HSE06 predicts that a zirconium dopant on a gallium site (site 1 of 3) in Ga<sub>7</sub>Te<sub>10</sub> (space group R32) (1/14 substitution) (remark: doubtful) has a calculated largest energy gap near the Fermi level of 0.941 eV and a calculated energy of the lowest unoccupied state relative to the highest occupied state of 0.941 eV.
HSE06 predicts that a mercury dopant on a zinc site (site 2 of 7) in ordered Mg<sub>0.125</sub>Zn<sub>0.875</sub>S<sub>0.5</sub>Se<sub>0.5</sub> (space group P1) (1/14 substitution) has a calculated largest energy gap near the Fermi level of 2.477 eV and a calculated energy of the lowest unoccupied state relative to the highest occupied state of 2.477 eV.
HSE06 gives Cl substituting for Te (site 1 of 7) in Cd4Hg3Te7 (space group Cm) (1 in 21) a calculated largest energy gap near the Fermi level of 0.279 eV and a calculated energy of the lowest unoccupied state relative to the highest occupied state of 0.000 eV.
r²SCAN+D3(BJ)-ATM predicts that HfNb3O6 (space group R-3) has a calculated largest energy gap near the Fermi level of 1.264 eV and a calculated energy of the lowest unoccupied state relative to the highest occupied state of 1.264 eV.
optB88-vdW gives HfSn<sub>3</sub>S<sub>5</sub>Se<sub>3</sub> (space group Pm) a calculated largest energy gap near the Fermi level of 0.356 eV and a calculated energy of the lowest unoccupied state relative to the highest occupied state of 0.356 eV.
N12-SX gives CsAgPSe<sub>3</sub> (space group P2<sub>1</sub>/c) a calculated largest energy gap near the Fermi level of 2.532 eV and a calculated energy of the lowest unoccupied state relative to the highest occupied state of 2.532 eV. In the lab, it shows a band gap of 2.55 eV (powder, 295 K, diffuse reflectance).
r²SCAN+D3(BJ)-ATM predicts that a titanium dopant on a mercury site in stannite-type Cu<sub>2</sub>HgGeS<sub>4</sub> (1/5 substitution) has a calculated largest energy gap near the Fermi level of 0.436 eV and a calculated energy of the lowest unoccupied state relative to the highest occupied state of 0.223 eV. As measured, undoped Cu2HgGeS4 (high-temperature orthorhombic, Pmn21) has a band gap of 1.6 eV.
revTPSS predicts that a neutral vacancy on the germanium sublattice (site 2 of 2) in ordered Sn<sub>0.5</sub>GeSi<sub>1.5</sub>N<sub>4</sub> (space group Pm) (28-atom simulation cell) has a calculated largest energy gap near the Fermi level of 1.236 eV and a calculated energy of the lowest unoccupied state relative to the highest occupied state of 0.000 eV.
GW (G0W0 from r²SCAN) gives GeSi11 (space group R3) a calculated largest energy gap near the Fermi level of 0.907 eV and a calculated energy of the lowest unoccupied state relative to the highest occupied state of 0.907 eV.
vdW-DF-cx predicts that a neutral vacancy on the bromine sublattice in BaO<sub>6</sub>Br<sub>2</sub> (space group C2/c) (36-atom simulation cell) (remark: doubtful) has a calculated largest energy gap near the Fermi level of 1.546 eV.
SCAN gives Ti<sub>3</sub>SiO<sub>8</sub> (space group Pm) a calculated largest energy gap near the Fermi level of 3.037 eV and a calculated energy of the lowest unoccupied state relative to the highest occupied state of 3.037 eV.
r²SCAN+rVV10 predicts that an aluminum dopant on a cadmium site in ordered Mg<sub>0.25</sub>Cd<sub>0.25</sub>Hg<sub>0.5</sub>Te (space group R3m) (1/4 substitution) has a calculated largest energy gap near the Fermi level of 0.264 eV and a calculated energy of the lowest unoccupied state relative to the highest occupied state of 0.000 eV.
HSE06 predicts that a palladium dopant on a titanium site in LiNbO3-type zinc metatitanate (1/8 substitution) has a calculated largest energy gap near the Fermi level of 3.242 eV and a calculated energy of the lowest unoccupied state relative to the highest occupied state of 3.242 eV. When undoped ZnTiO3 (R-3) is measured, the band gap is 3.1 eV.
HSE06 gives a lithium dopant on a nickel site in spinel nickel germanate (1/8 substitution) a calculated largest energy gap near the Fermi level of 2.095 eV, a calculated energy of the lowest unoccupied state relative to the highest occupied state of 0.000 eV, a net spin magnetisation per cell of 13 μ_B and a largest local spin magnetic moment μ<sub>spin</sub> of 1.703 μ_B.
HSE06 predicts that neutral scandium on the antimony site in K<sub>2</sub>ScSbTe<sub>4</sub> (space group P2/m) (32-atom simulation cell) has a calculated largest energy gap near the Fermi level of 1.984 eV and a calculated energy of the lowest unoccupied state relative to the highest occupied state of 1.984 eV.
HSEsol predicts that Ga substituting for Mg in MgCN2 (space group R-3m) (6.25% Ga) has a calculated largest energy gap near the Fermi level of 2.841 eV, a calculated energy of the lowest unoccupied state relative to the highest occupied state of 0.839 eV, a net spin magnetisation per cell of 1 μ_B and a largest local spin magnetic moment μ<sub>spin</sub> of 0.286 μ_B.